{"formula": "InGa2N3", "sg": "Cmc2_1", "xc": "r2SCANh", "theoretical E_gap [eV]": 2.1}
{"formula": "NiIr7Si4", "sg": "Pm", "xc": "a learned potential, harmonic, on a structure that the potential relaxed and DFT didn't", "lowest Γ-point optical phonon frequency from a machine-learned potential (negative if imaginary) [cm⁻¹]": 85, "maximum phonon frequency at Γ from a machine-learned interatomic potential (no NAC) [cm⁻¹]": 394, "minimum phonon frequency over cell-doubling q-points with a machine-learned interatomic potential (negative values denote imaginary frequencies) [cm⁻¹]": 45, "largest imaginary phonon frequency from a machine-learning potential (given as negative, 0 if none) [cm⁻¹]": 0, "highest phonon wavenumber calculated with a machine-learning force field [cm⁻¹]": 423, "average phonon frequency from a machine-learning interatomic potential [cm⁻¹]": 203}
{"formula": "Ga3AlP4", "sg": "Pmn21", "xc": "HSEsol", "mean atomic volume [Å³ per atom]": 20}
{"formula": "Hg3ZnAu8O16", "sg": "P-4m2", "xc": "r²SCAN", "electronic dielectric permittivity εel (r2SCAN meta-GGA)": 6.21}
{"formula": "(10-14) La2YMg2 surface", "sg": "R-3m", "xc": "r²SCAN", "E_vac − EF [eV]": 3.2}
{"formula": "PbHf3O8", "sg": "Immm", "xc": "HSE06", "mean atomic volume [Å³ per atom]": 13}
{"formula": "InGa3N4", "sg": "Pmn2_1", "xc": "full matrix elements in PBEsol, on HSE06's bands", "μn computed using full matrix elements [cm2/V·s]": 1800}
{"formula": "Ni2Ga2Ge2O9", "sg": "P-3c1", "case": "temperature: 300", "xc": "Boltzmann equation in r2SCAN+U", "mean relative phonon linewidth at 300 K (BTE, r2SCAN+U) [%]": 1.56, "coherence fraction κC/κL at 300 K (r2SCAN+U, BTE) [%]": 6.61}
{"formula": "YbGaC3", "sg": "P6/mmm", "xc": "r²SCAN", "mean atomic volume [Å³ per atom]": 13}
{"formula": "RuGa3", "sg": "P4_2/mnm", "xc": "r²SCAN", "mean atomic volume [Å³ per atom]": 18, "measured": "volume = 17.56 Å³/atom (diffraction)"}
{"formula": "ScTiCuAl4Si", "sg": "Pmm2", "case": "spin-orbit: if heavy", "xc": "phonons alone in r2SCAN, at 300 K", "ρph(300 K) from r2SCAN with any SOC correction [micro-ohm cm]": 10.65, "electron MFP at 300 K (r²SCAN, incl. SOC correction if any) [nm]": 15.6}
{"formula": "CdGa6Te10", "sg": "R32", "case": "temperature: 300", "xc": "Boltzmann equation in PET-MAD, on a structure that the potential relaxed and DFT didn't", "off-diagonal share of the lattice thermal conductivity at 300 K in an MLIP-based BTE calculation [%]": 9.72, "relative weight of the four-phonon channel in the scattering of phonons that carry heat, from MLIP-based Boltzmann transport at 300 K [%]": 13.2, "phonon mean free path at 50% cumulative lattice thermal conductivity at 300 K (BTE, machine-learning potential) [nm]": 84.2, "a-axis lattice thermal conductivity at 300 K (BTE, machine-learned potential) [W/mK]": 0.73, "BTE-calculated LTC along the b axis at 300 K using a machine-learning force field (MLFF) [W/mK]": 0.73, "lattice thermal conductivity along the c axis at 300 K (BTE, MLIP) [W/mK]": 1.12}
{"formula": "Hg2AsO3", "sg": "P-31m", "xc": "r2SCAN+rVV10", "ΔEf [eV/atom]": -0.8}
{"formula": "AlN", "sg": "F-43m", "case": "temperature: 300", "xc": "Boltzmann equation in the hybrid HSE06", "average κL at 300 K (HSE06, BTE) [W/mK]": 313.58, "min. principal κL (300 K, BTE, HSE06) [W/mK]": 313.58, "κL,max/κL,min at 300 K (HSE06, BTE)": 1.00, "average fractional linewidth Γ/ω at T = 300 K from the HSE06 phonon BTE [%]": 0.20, "proportion of lattice thermal conductivity due to interband phonon tunnelling at 300 K (Boltzmann transport, HSE06) [%]": 1.00, "measured": "AlN (2H, P63mc): thermal conductivity = 285 W/(m K)"}
{"formula": "Rb4Zn9Sb14", "sg": "C2/c", "xc": "HSE06", "mean atomic volume [Å³ per atom]": 30}
{"formula": "(0001) KGeAs surface", "sg": "P6_3mc", "xc": "r2SCAN+rVV10", "surface energy [J/m2]": 0.6}